GaKSb₄ (Pnma, no. 62) by HSE06 => calculated energy band gap 0.76 eV
Ca15CdGe16O48 (Cm), (021) surface by r2SCAN => surface energy σ 1.33 J/m²
BHf₄N₂ (Cmcm, no. 63), (130) surface by r2SCAN => ΔE_ads of undissociated NH₃ at the r²SCAN level -1.11 eV
Heusler Co₂FeGe (Fm3̄m, no. 225), (111) surface by r2SCAN => WF 4.68 eV
Rb₂Ti₂O₅ (rubidium dititanate) (C2/m, no. 12) by r2SCAN => net magnetization 0.00 Bohr magnetons per atom
pyrite-type magnesium ditelluride, neutral Mg vacancy defect by r2SCAN => vacancy-induced change in total magnetic moment 0.00 Bohr magnetons
ScZr2Te4 (C2/m) by r2SCAN => net magnetization 0.00 Bohr magnetons per atom
GeSe₄Sr₂ (P2₁/m, no. 11) by G0W0 with spin-orbit coupling => calculated energy band gap 2.87 eV [expt.: GeSe4Sr2 (Ama2): band gap = 2.0 eV (optical)]
SbSeTe (C2/m, no. 12), (401̄) surface by r2SCAN+rVV10 => WF 5.01 eV
C₁₈Hf₃₆Si₁₇Sn (P6̄m2, no. 187) by PBEsol => bulk modulus B 173 GPa
Al₈Fe₃ (C2/c, no. 15), (101̄) surface by r2SCAN => r2SCAN-calculated hydrogen adsorption energy ΔE_H -0.42 eV, r²SCAN adsorption energy of CH₃ -0.08 eV, r²SCAN adsorption energy difference ΔE_H − ΔE_CH₃ -0.34 eV
NaInO₂ (sodium indate) (R3̄m, no. 166) by a fit to the RPA's screening (on r2SCAN's bands) => inverse screening length 1.38 Å⁻¹